C9H5F3MoO3 (P1): theory against experiment

### Highest zone-center phonon (calculated without LO-TO splitting)
| source | value | notes |
|---|---|---|
| measured | 3126 cm⁻¹ | ATR infrared spectroscopy |
| PET-OMat-S+D3(BJ) (machine-learned potential) | 3200 cm⁻¹ | calculated |
| r²SCAN+D3(BJ) | 3270 cm⁻¹ | calculated |
| HSE06+D3(BJ) | 3296 cm⁻¹ | calculated |
| rVV10 | 3188 cm⁻¹ | calculated |

### Volume
| source | value | notes |
|---|---|---|
| measured | 12.06 Å³/atom | 123 K, diffraction |
| r²SCAN+D3(BJ)-ATM | 11.84 Å³/atom | calculated |
| r²SCAN+rVV10 | 11.47 Å³/atom | calculated |
| r²SCAN+D3(BJ) | 11.71 Å³/atom | calculated |
| rVV10 | 11.68 Å³/atom | calculated |
| PET-OMat-S+D3(BJ) (machine-learned potential) | 12.13 Å³/atom | calculated |
| HSE06+D3(BJ) | 12.07 Å³/atom | calculated |